Simulation summary

Compound, Symmetry, Case, Theory, Remark, Result, observed
rhombohedral Cu₂AlInO₄ (copper aluminum indium oxide), "R3̄m, no. 166", -, GGA-PBEsol, doubtful, ε_s 10, -
cubic Ru₃Ge (ruthenium germanide), "Fm3̄m, no. 225", -, MACE-MPA-0 (machine-learned potential), doubtful: the cell is unstable against strain in DFT, c11 248.6 GPa; c12 298.5 GPa; c44 81.51 GPa, -
trigonal Hg₃S₆Se₂Zn₅, "P3m1, no. 156", under biaxial strain of -0.8% in the (0001) plane, optPBE-vdW, -, average volume per atom 23 Å³ per atom, -
tetragonal Gd₂MoO₆ (gadolinium molybdenum oxide), "I4̄2m, no. 121", P = 16 GPa, PBEsol+SOC, -, magnetization M 1.5 μB/atom, -
tetragonal intermetallic TaRh₂Al, "P4/mmm, no. 123", "-3% strain along [110], no Poisson relaxation", PET-MAD-S 1.6 (machine-learned potential), -, E(ε) − E(0) 12.50 meV/atom; uniaxial normal stress (compression negative) -9.418 GPa, -
tetragonal LiAlSe₂ (lithium aluminum selenide), "I4̄2d, no. 122", "ε_[100] = -1.6%, uniaxial", GGA-PBEsol, -, calculated lowest direct band-gap energy E_dir 2.925 eV, "unstrained LiAlSe2 (Pna21): band gap 3.6 eV (powder, optical band gap)"
VSnNbS6, Cm, -, vdW-DF-cx, -, magnetization M 0.2 μB/atom, -
BaTa4C6, P4/mmm, -, GGA-PBEsol, -, electronic density of states near the Fermi level (within about 0.4 eV) 0.551 states/eV per atom; polycrystalline shear modulus in the Voigt-Reuss-Hill approximation 54.17 GPa; Young's modulus (Voigt–Reuss–Hill average) 147.3 GPa; c11 341.6 GPa; c12 100.5 GPa; c13 107.2 GPa, -
Hf2AgAs4, P-4m2, -, GGA-PBEsol, -, average volume per atom 19 Å³ per atom, -
Ru4FeAl3, P4/mmm, -1.5% uniaxial strain along [001], GGA-PBEsol, -, mean ε_trans 0.491 %, -
h-N₃W₂, -, P = 3 GPa, HSE03, -, electronic density of states near the Fermi level (within about 0.2 eV) 0.294 states/eV per atom, -
orthorhombic intermetallic W₂Co₃Ag₃, "Amm2, no. 38", P = 2.5 GPa, MS2, -, electronic density of states near the Fermi level (within about 0.2 eV) 0.982 states/eV per atom, -